Computed values

Formula & Space group & Case & Theory & Remark & Volume [Å³/atom] & observed \\
\hline
Hf2Ti2VSi3 & Pm & -0.75% biaxial strain in the (010) plane & GGA-PBE & - & 16.4 & - \\
cubic SrTiO₃ & Pm-3m, No. 221 & under uniaxial strain of +2% in the [110] direction & LDA & - & 11.6 & unstrained SrTiO3 (Pm-3m): volume 11.85 Å³/atom (diffraction) \\
TiW₃ & P2/m, No. 10 & under uniaxial strain of +1.5% in the [001] direction & GGA-PBE & - & 16.1 & - \\
Mo3InSe3 & P63/m & -1.5% uniaxial strain along [11-20] & GGA-PBE & - & 22.9 & - \\
InGaSb2 & P3m1 & - & GGA-PBEsol & - & 31.5 & - \\
MoSnS₄ & P-6m2, No. 187 & - & LDA & - & 18.7 & - \\
Tl₃ClBr₂ & P-6m2, No. 187 & - & GGA-PBEsol & - & 33.8 & - \\
AlGa₃N₄ & P3m1, No. 156 & under uniaxial strain of -2.25% in the [11-20] direction & GGA-PBEsol & - & 11.0 & - \\
B2 TiRu & Pm-3m, No. 221 & - & r²SCAN & - & 14.5 & volume 14.42 Å³/atom (diffraction) \\
Mo₆RuNi & Pm-3, No. 200 & - & PET-OMat-S (machine-learned potential) & - & 15.0 & - \\
Ba2SbNbO6 & Amm2 & at 7.5 GPa & PET-OMAD-S (machine-learned potential) & doubtful & 13.9 & - \\
Ba2SnTiO6 & Amm2 & -0.5% biaxial strain in the (001) plane & rigid-ion Morse (force field) & doubtful & 13.3 & - \\
Li₃Ge & Fm-3m, No. 225 & - & PET-OMAD-S (machine-learned potential) & - & 14.7 & - \\
In₄Ga₃As₇ & R3m, No. 160 & R3m-ordered, unlike-pair fraction 43% & GGA-PBE & - & 27.2 & - \\
Ni8In3Bi & P-6m2 & - & SevenNet-0 (machine-learned potential) & - & 14.5 & - \\
ZrCl4 & P2/c & - & PBE+D3(BJ) & - & 27.6 & volume 27.82 Å³/atom (diffraction) \\
antiperovskite La₃InO & Pm-3m, No. 221 & - & GGA-PBEsol & - & 25.1 & - \\
Mn₅CdSe & P4/mmm, No. 123 & under biaxial strain of -0.8% in the (001) plane & GGA-PBEsol & - & 14.1 & - \\
Ba2TiTaO6 & P4/mmm & - & GGA-PBEsol & - & 13.2 & - \\
InBAs₂ & R3m, No. 160 & - & PET-MAD-S 1.6 (machine-learned potential) & - & 20.5 & - \\
Cu3Au-type TiPt₃ & - & - & LDA & - & 14.5 & volume 14.80 Å³/atom (diffraction) \\
W₂MoReS₈ & P-6m2, No. 187 & at a pressure of 2 GPa & rev-vdW-DF2 & - & 17.2 & - \\
CoWP & Pnma & -0.5% biaxial strain in the (001) plane & GGA-PBE & - & 12.1 & - \\
Ba3ZrTi2O9 & Pmm2 & at 8 GPa & GGA-PBE & - & 13.3 & - \\